W2Ir2ZnO10 (P4_2/mnm, tetragonal)
functional: B3LYP
atomic volume: 11.2 Å3/atom

ordered Sc0.75Al0.25N (P3m1, trigonal)
functional: DFT (r2SCAN)
atomic volume: 11.3 Å3/atom

SnMn22B6 (Fm-3m, cubic)
functional: DFT (r2SCAN)
atomic volume: 11.4 Å3/atom

LaScB6H24 (R32, rhombohedral)
functional: r2SCANh
atomic volume: 10.5 Å3/atom

Sn2ZrO6 (P2_1/c, monoclinic)
functional: r2SCAN+rVV10
atomic volume: 11.9 Å3/atom

beta-SnSe (Cmcm, orthorhombic)
functional: r2SCAN+rVV10
atomic volume: 26.4 Å3/atom
experiment: SnSe (Fm-3m): volume = 27.27 Å³/atom (diffraction)

Ra2BaIrO6 (P-1)
functional: DFT (r2SCAN)
atomic volume: 17.0 Å3/atom

Ge2TaO6 (P2_1/c, monoclinic)
functional: DFT (r2SCAN)
atomic volume: 10.1 Å3/atom